Within r²SCAN, TaMo8 in I4/mmm is found to have an average volume per atom of 16 Å³ per atom.

SrCaSO in I41md was studied in MACE-MPA-0 (machine-learned potential), where its average volume per atom equals 21 Å³ per atom.

Within r2SCAN+rVV10, La2TaN3O in Immm is found to have an average volume per atom of 15 Å³ per atom.

SnCSi6 in I212121 was studied in r²SCAN, where its average volume per atom equals 18 Å³ per atom.

VIr2Al8 in Immm was studied in GGA-PBEsol, where its average volume per atom equals 15 Å³ per atom.

Within r²SCAN, MgAl2Se4 in I-42m is found to have an average volume per atom of 25 Å³ per atom.

FeTa2S6 in Cm was studied in PET-OMat-S+D3(BJ) (machine-learned potential), where its average volume per atom equals 17 Å³ per atom.

Within r²SCAN, AuTe2Cl in Cm is found to have an average volume per atom of 29 Å³ per atom. Experiment gives AuTe2Cl (Cmcm) a volume of 26.16 Å³/atom (diffraction).

ScAg8Zn2 in C2/m was studied in GGA-PBEsol, where its average volume per atom equals 16 Å³ per atom.

In2Ga3PSb4 in R3m was studied in r²SCAN, where its average volume per atom equals 30 Å³ per atom.

Within PET-OMat-S (machine-learned potential), CrMnFeNi5 in Immm is found to have an average volume per atom of 11 Å³ per atom.

Ag2Au3Sn in C2 was studied in GGA-PBEsol, where its average volume per atom equals 18 Å³ per atom.

CoPd2Se4 in C2/m was studied in PET-OMat-S (machine-learned potential), where its average volume per atom equals 18 Å³ per atom.

Cd8SeS3Te4 in Pm was studied in GGA-PBEsol, where its average volume per atom equals 30 Å³ per atom.

Within MACE-MPA-0 (machine-learned potential), InSnO3 in P-31m is found to have an average volume per atom of 18 Å³ per atom.

Within r²SCAN, TaTiFe in Imma is found to have an average volume per atom of 15 Å³ per atom.

Within rVV10, Pb3GeSe4 in C2/m is found to have an average volume per atom of 31 Å³ per atom.

La2Ni2Sn in P2/m was studied in GGA-PBEsol, where its average volume per atom equals 22 Å³ per atom.

LaAlO3 in C2/c was studied in r²SCAN, where its average volume per atom equals 14 Å³ per atom. Experimentally, LaAlO3 (Pm-3m) has a volume of 11.11 Å³/atom (diffraction).

Within r²SCAN, ScMn2Al5 in I4/mmm is found to have an average volume per atom of 15 Å³ per atom.

Within PET-OMAD-S (machine-learned potential), CuSiP2 in I-42d is found to have an average volume per atom of 17 Å³ per atom.

Hf4Zr4Mo3WIr4 in P-43m was studied in PET-MAD-S 1.6 (machine-learned potential), where its average volume per atom equals 18 Å³ per atom.

Mo3Ru2Ni in P-6m2 was studied in GGA-PBEsol, where its average volume per atom equals 14 Å³ per atom.

Within PET-OMat-S (machine-learned potential), TiNi2SiGe in Fmm2 is found to have an average volume per atom of 14 Å³ per atom.